1. keatite (SiO2) (space group P43212): r2SCAN+rVV10 magnetic moment per atom 0.00 μB/atom
2. GaPd3Sc2(10-14) (space group P-3m1): r2SCAN meta-GGA vacuum work function 3.83 eV
3. Mg2TeSe (space group R3m), (11-20) surface: r2SCAN+rVV10 E_vac − E_VBM 5.98 eV
4. ordered HgSn0.5Si0.5As2(110) (space group I-4): r2SCAN+rVV10 surface formation energy 0.63 J m-2
5. cubic spinel In5AgS8(100) (space group F-43m): r2SCAN meta-GGA surface formation energy 0.38 J m-2
6. GaMg2SbN4 (space group Pmn2_1): HSE06 with spin-orbit coupling n-region electron density-of-states mass mde 0.23 mₑ, calculated offset of the lowest direct gap above the band gap 0.00 eV
7. AlZrHf2N (space group Cmcm): r2SCAN meta-GGA formation enthalpy -1.06 eV per atom
8. Sc2AsTe (space group R-3m): r2SCAN meta-GGA formation enthalpy -1.51 eV per atom
9. MnNi4Al3 (space group Im-3m): r2SCAN meta-GGA magnetic moment per atom 0.00 μB/atom
10. In2ZnSe4(100) (space group I-4): r2SCAN+rVV10 surface formation energy 0.62 J m-2
11. ordered In0.125Al0.875N (space group Cm): r2SCAN meta-GGA magnetic moment per atom 0.00 μB/atom
12. In2Sc2Se (space group R-3m): r2SCAN meta-GGA spectral width of the hyperbolic region 0.00 eV, C* (CIE L*C*h) 8, L* value 76, a* 4, b* value 7, minimum plasma energy over polarizations 3.59 eV
13. AgZrSc2 (space group Fm-3m): DFT-LDA modulus of rigidity (G) 21 GPa, Young's modulus of elasticity 59 GPa
14. Ag3K2RbAs2 (space group R-3m): r2SCAN+rVV10 formation enthalpy -0.43 eV per atom
15. GaVTiN (space group P-3m1): phonons alone in r2SCAN, at 300 K r2SCAN electron mean free path at 300 K, including any spin-orbit correction 6.2 nm, intrinsic (phonon-limited) resistivity ρe-ph at T = 300 K (r²SCAN plus SOC correction, if any) 26.58 μΩ cm
16. Bi2Ba5O2 (space group C2/m): r2SCAN+rVV10 crystallographic density Dx 5.25 g/cm^3, E_compound − E_competing phases 144 meV per atom, cohesive energy per atom 4.27 eV per atom
17. wolframite-type WMgO4 (space group P2/c): r2SCAN meta-GGA mean atomic volume 10.9 Å^3/atom [lab value: volume 11.00 Å³/atom (diffraction)]
18. alpha-As4S4: r2SCAN+rVV10 K0 13 GPa [lab value: bulk modulus 10.5 GPa (single crystal, hydrostatic single-crystal X-ray diffraction to 5.4 GPa)]
19. Bi4O4Se3 (space group Amm2): the Wannier-Mott model (on r2SCAN's masses and permittivity) Wannier-Mott exciton binding energy 0.0351 eV, a_exc (Wannier-Mott) 18.6 Å
20. TaCuAg2Te4 (space group P-42m): r2SCAN+rVV10 modulus of rigidity (G) 14 GPa, Young's modulus of elasticity 36 GPa
21. TiVFe6 (space group P4/mmm), (210) surface: r2SCAN meta-GGA surface formation energy 2.60 J m-2
22. InAsSe (space group P-1): r2SCAN+rVV10 modulus of rigidity (G) 15 GPa, Young's modulus of elasticity 39 GPa
23. BaGe (space group Cmcm): r2SCAN meta-GGA mean atomic volume 33.1 Å^3/atom [lab value: volume 32.45 Å³/atom (diffraction)]
24. AgZnGaS3 (space group C2221): r2SCAN meta-GGA crystallographic density Dx 4.51 g/cm^3, E_compound − E_competing phases 15 meV per atom, cohesive energy per atom 3.41 eV per atom
25. SnInTe2(10-14) (space group R-3m): r2SCAN+rVV10 surface formation energy 0.36 J m-2
26. YRuGa3 (space group Pm-3m): r2SCAN meta-GGA formation enthalpy -0.63 eV per atom
27. AlZnPS (space group R3m), compare: mixture: DFT (PBEsol) V_PBEsol 19.82 Å^3/atom, PBEsol formation energy -0.706 eV per atom
28. TiMgN2 (space group R-3m): HSE06, on the structure from r2SCANh ε∞ (HSE06) 8.55
29. Cu2AsS4 (space group I-42m): r2SCAN+rVV10 formation enthalpy -0.19 eV per atom
30. InHg2AgSe4 (space group I-42m), temperature: 300, grain: 20: Boltzmann equation in r2SCAN+rVV10 average phonon linewidth-to-frequency ratio at 300 K from the Boltzmann transport equation with r2SCAN 10.29 %
31. ordered Hf0.5Ti2.5C2 (space group C2/m): r2SCAN meta-GGA crystallographic density Dx 6.09 g/cm^3, E_compound − E_competing phases 94 meV per atom, cohesive energy per atom 6.84 eV per atom, DOS at the Fermi level 0.58 per eV per atom
32. ordered AlSe0.5S0.5(10-14) (space group P3m1): r2SCAN+rVV10 (remark: perhaps lowered by a distortion) surface formation energy 0.24 J m-2